Calculated properties

When ordered Hf0.25Ti0.75O2 (#12) (uniaxially strained by +1.5% along [001]) is calculated with PET-OMat-S+D3(BJ) (machine-learned potential), the volume per atom is 11 Å³ per atom. When Ge3Si2Sn (#8) (ordered Imm2 structure) is calculated with PBE, the volume per atom is 24 Å³ per atom. We ran GFN1-xTB (tight binding) on Al2GaP3 (#156) and found that its volume per atom is 22 Å³ per atom. We ran rev-vdW-DF2 on HfPtSe4 (#10) (biaxially strained by -1.5% in the (100) plane) and found that its volume per atom is 23 Å³ per atom. When ordered Mg0.5Hg0.5S (#115) is calculated with PBE, the volume per atom is 25 Å³ per atom. We ran PBE on GaAlP2 (P-4m2) and found that its volume per atom is 21 Å³ per atom. In the lab, Hf2Au (I4/mmm) shows a volume of 20.19 Å³/atom (diffraction). When Hf2Au (I4/mmm) is calculated with revTPSS, the volume per atom is 20 Å³ per atom. When GeZnSeTe (P-6m2) is calculated with rev-vdW-DF2, the volume per atom is 30 Å³ per atom. We ran PBE+D3(BJ) on BiFTe (#186) and found that its volume per atom is 27 Å³ per atom. When barium aluminum tantalate (#123) is calculated with SevenNet-0 (machine-learned potential), the volume per atom is 13 Å³ per atom. We ran PBEsol on K2MoSe6Zr (#123) (at a pressure of 6 GPa) and found that its volume per atom is 25 Å³ per atom. We ran r2SCAN on In4Ga2PSb5 (P3m1) and found that its volume per atom is 31 Å³ per atom. When HfRuC (P-62m) is calculated with PET-MAD-S 1.6 (machine-learned potential), the volume per atom is 12 Å³ per atom. We ran LDA on Ge4PbSi2Sn (#42) (biaxially strained by -1.5% in the (001) plane) and found that its volume per atom is 24 Å³ per atom. We ran rVV10 on GeBi2Sb2Se7 (P3m1) and found that its volume per atom is 28 Å³ per atom. We ran PBE on NiAs-type BiNi (#194) and found that its volume per atom is 20 Å³ per atom. We ran PBEsol on HfTiO4 (P21212) and found that its volume per atom is 11 Å³ per atom. Experimentally, CuGa2 (P4/mmm) has a volume of 15.59 Å³/atom (diffraction). We ran CHGNet 0.3.0 (machine-learned potential) on theta-CuGa2 (#123) and found that its volume per atom is 16 Å³ per atom. We ran LDA on SnCd2Te3 (I4/mmm) and found that its volume per atom is 27 Å³ per atom. We ran PET-OMAD-S (machine-learned potential) on MgN2 (#139) and found that its volume per atom is 10 Å³ per atom. When MoNiSi (F-43m) is calculated with PBEsol, the volume per atom is 14 Å³ per atom. In the lab, Sn (I4/mmm) shows a volume of 29.51 Å³/atom (diffraction). We ran PBEsol on bct tin (#139) (initial structure: I4/mmm) and found that its volume per atom is 26 Å³ per atom. When MgO3Pb (#221) is calculated with PBEsol, the volume per atom is 14 Å³ per atom. In experiments on unstrained CuGaO2 (R-3m), the volume is 11.32 Å³/atom (diffraction). When CuGaO2 (R3m) (+2.25% uniaxial strain along [11-20]) is calculated with MACE-MPA-0 (machine-learned potential), the volume per atom is 13 Å³ per atom.